DFT results

GGA-PBEsol gives Sc2InAlN4 (C2/m) (+0.8% uniaxial strain along [100]) a lowest optical phonon at the zone centre (negative if imaginary) of 148.5 cm⁻¹.
As measured, unstrained MgO (Fm-3m) has a refractive index of 1.7366 (at 589 nm, isotropic). As measured, unstrained MgO (rocksalt, Fm-3m) has an electronic permittivity of 2.95 (single crystal, 295 K, infrared reflectance). GGA-PBE predicts that MgO (Fm-3m) (+1.5% uniaxial strain along [110], other dimensions held) has a lowest optical phonon at the zone centre (negative if imaginary) of 350.0 cm⁻¹, a mean electronic relative permittivity of 3.185 and a long-wavelength refractive index (mean over directions) of 1.784.
Tersoff (force field) predicts that Ge3Si (P63mc) (-0.8% biaxial strain in the (0001) plane) has a lowest optical phonon at the zone centre (negative if imaginary) of 74.75 cm⁻¹.
PW91 gives InAlO3 (P63/mmc) a lowest optical phonon at the zone centre (negative if imaginary) of 94.34 cm⁻¹.